First-principles data

In experiments on Pt3V (I4/mmm), the volume is 14.58 Å³/atom (diffraction). At the LDA level, D022 Pt3V shows a volume of 14.1 Å3/atom. According to PBE0, chalcopyrite CdGeAs2 [I-42d] has a volume of 25.2 Å3/atom. At the r2SCAN0 level, cubic perovskite TaKO3 (remark: the highest polar mode's) shows a TO phonon frequency at Γ of 545 cm⁻¹. Experimentally, ZnTe (F-43m) has a band gap of 2.26 eV. According to DD-r2SCANH with spin-orbit coupling, ZnTe (r2SCAN+rVV10 optimized structure) has a calculated electronic band gap of 2.29 eV. Experimentally, In3Ce (Pm-3m) has an ordered moment of 0.65 μB (AuCu3 type, for Ce). At the vdW-DF-cx level, cubic In3Ce [Pm-3m] shows a spin contribution to the Ce magnetic moment of 0.76 Bohr magnetons. At the r2SCAN+D4 level, orthorhombic ZnSiN2 shows a volume of 10.2 Å3/atom. Experimentally, VDyO4 (I41/amd) has a band gap of 3.65 eV (powder, diffuse reflectance). According to PBE0, tetragonal VDyO4 [I4_1/amd] (remark: 4f levels left out) has a calculated min. direct gap of 5.36 eV. In experiments on NbBr5 (P-1), the volume is 30.28 Å³/atom (215 K, diffraction). According to optB86b-vdW, triclinic NbBr5 [P-1] has a volume of 30.6 Å3/atom. Experiment gives Cu3N (Pm-3m) a volume of 13.87 Å³/atom (diffraction). According to revPBE+D3, anti-ReO3 Cu3N has a volume of 13.4 Å3/atom. In the lab, RbSb (P212121) shows a formation enthalpy of -100 kJ/mol (298.15 K, National Bureau of Standards selected value). At the r2SCAN+rVV10 level, orthorhombic RbSb [P2_12_12_1] shows an E_f of -0.57 eV per atom. Measurements on LaP (Fm-3m) find a = 6.035 Å (B1). According to PBE, rock salt LaP [Fm-3m] has an a of 6.053 Å. According to BLYP, monoclinic In2Na2GeS6 [Cc] has an E_f of -0.81 eV per atom. At the r2SCAN+D4 level, tetragonal Al14Ca12O33 [I-4] (remark: the highest polar mode's) shows a TO phonon frequency at Γ of 939 cm⁻¹. As measured, RbCl (Fm-3m) has a band gap of 8.3 eV. According to r2SCAN, B1 RbCl has a calculated electronic band gap of 5.52 eV. At the HSE06 level, NdN [Fm-3m] (on the r2SCAN structure) (remark: 4f levels left out) shows a calculated electronic band gap of 0.52 eV. As measured, BaSO4 (Pnma) has a refractive index of 1.636 (barite, at 589 nm, single value) and a size of the birefringence of 0.012 (barytes, at 589 nm, gamma minus alpha). At the PBE0 level, barite (BaSO4) (remark: of the electrons alone, at long wavelengths) shows a refractive index of 1.62 and an optical birefringence of 0.0131.